According to r2SCAN+U, monoclinic TlFeF4 in C2/c has an elastic constant (C11) of 65.4 GPa, an elastic constant (C12) of 19.3 GPa, an elastic constant (C13) of 34.7 GPa, an elastic constant (C22) of 60.5 GPa, an elastic constant (C23) of 29.8 GPa and an elastic constant (C33) of 47.1 GPa.

At the r2SCAN level, orthorhombic HfZrAuZn in Amm2 shows a resistivity times mean free path along worst axis of 29.1 ×10⁻¹⁶ Ω m².

At the r2SCAN level, orthorhombic Y3AlN in Cmcm shows a shear modulus of 56.4 GPa, a Young's modulus of 138 GPa, a Poisson ratio of 0.22, a density of 4.62 g/cm³, a hydrostatic bulk modulus of 82.3 GPa and a universal anisotropy index of 0.09.

According to r2SCAN, CaAlO(BO3) in Ccc2 has an electron mass (along b) of 0.51 m_e, an electron mass (along c) of 0.55 m_e and an electron mass (along a) of 0.56 m_e.

According to r2SCAN+rVV10, triclinic CsTl2PuI6 in P1 has a volume of 48.8 Å³/atom.

At the r2SCAN+rVV10 level, triclinic ZrCl2 in P-1 shows a mean Bader charge (Zr) of 1.41 e and a mean Bader charge (Cl) of -0.71 e.

According to HSE06, monoclinic Rb2KAs2 in C2/c has a sizes of the largest moments within atomic spheres (As) of 0.16 μB.

According to r2SCAN, orthorhombic AcOsH5 in Cmcm has an electron mass (along c) of 0.33 m_e, an electron mass (along a) of 2.9 m_e and an electron mass (along b) of 3.2 m_e.

At the r2SCAN level, tetragonal LaFe2Si2 in I4/mmm shows a Curie Weiss temperature of -586 K.

According to r2SCAN, WCoNi2 in Cmcm has a states at the Fermi level per eV per atom of its element (W 5d) of 0.57, a states at the Fermi level per eV per atom of its element (Co 3d) of 0.43 and a states at the Fermi level per eV per atom of its element (Ni 3d) of 0.32.

At the r2SCAN level, monoclinic Sr2Pd6AuGe in C2/m shows a mean Bader basin volume (Sr) of 19.2 Å³, a mean Bader basin volume (Pd) of 21.7 Å³, a mean Bader basin volume (Au) of 25.2 Å³ and a mean Bader basin volume (Ge) of 16.4 Å³.

At the r2SCAN level, NaEuAlH6 in F-43m shows an electron density of states mass of 0.67 m_e, an effective density of conduction states at 300 K of 1.4e+19 per cm³, a distance to the next conduction band of its spin of 1.46 eV, a distance to the conduction bottom of the other spin of 0.47 eV, a hole mass of 2.1 m_e and a hole density of states mass of 2.1 m_e.

At the r2SCAN level, the 193Ir Mössbauer spectrum of monoclinic LiBi2IrO6 in P21/c shows an isomer shift against Ir metal (Ir) of -0.13 mm/s.

According to r2SCAN+rVV10, triclinic C26H24CoN2O12 in P-1 has a volume of 9.6 Å³/atom.

At the r2SCAN+U level, AlW3O8 in P-1 shows a field gradient Vzz (Al) of 0.59 ×10²¹ V/m², a field gradient's asymmetry (Al) of 0.28, a quadrupole coupling size (Al) of 2.10 MHz and a highest NQR line (Al) of 0.621 MHz.

According to r2SCAN, monoclinic SrPbCdO4 in P2/m has an electrons per atom (filled shells, Pb 6s) of 1.0, a band centre from the valence band top (filled shells, Pb 6s) of -6.45 eV, an electrons per atom (filled shells, Pb 6p) of 0.9, a band centre from the valence band top (filled shells, Pb 6p) of -2.81 eV, an electrons per atom (filled shells, Cd 4d) of 9.9 and a band centre from the valence band top (filled shells, Cd 4d) of -6.26 eV.

According to r2SCAN+rVV10, orthorhombic Ba2HgS5 in Pnma has a volume of 27.4 Å³/atom. When it is measured, the volume is 27.67 Å³/atom (293 K, diffraction).

At the r2SCAN level, tetragonal Sr2Pd3CuAl4 in P-4m2 shows a unscreened plasma energy of free electrons of 5.03 eV, a least unscreened plasma energy over polarisations of 4.00 eV, a lowest plasmon of 11.96 eV, a plasmonic quality −ε1/ε2 at 633 nm of 1.0, a sunlight absorbed by an opaque piece of 26 % and a daylight through a 10 nm film of 37 %.

According to HSE06, rhombohedral Ra3Os2O9 in R-3m has a calculated band gap of 1.08 eV.

According to r2SCAN+rVV10, Na2TlAgBr6 in R3 has an energy above hull of 13 meV/atom, a cohesive energy of 2.69 eV/atom, a density of 4.83 g/cm³ and a formation energy with spin-orbit coupling of -1.017 eV/atom.

According to r2SCAN, Hf3V8In in R3m has a resistivity times mean free path along worst axis of 23.8 ×10⁻¹⁶ Ω m² and a spin polarisation of current of 0.0 %.

According to r2SCAN, SrPdIn5 in P4/mmm has a volume of 25.0 Å³/atom.

According to r2SCAN, NaLuPdO3 in C2/m has an electrons per atom (filled shells, O 2p) of 5.0 and a band centre from the valence band top (filled shells, O 2p) of -3.48 eV.

At the r2SCAN level, monoclinic LaCuAl in P21/c shows a quadrupole coupling size (Cu) of 34.0 MHz, a highest NQR line (Cu) of 17.0 MHz, a field gradient Vzz (Al) of -1.44 ×10²¹ V/m², a field gradient's asymmetry (Al) of 0.86, a quadrupole coupling size (Al) of 5.11 MHz and a highest NQR line (Al) of 1.38 MHz.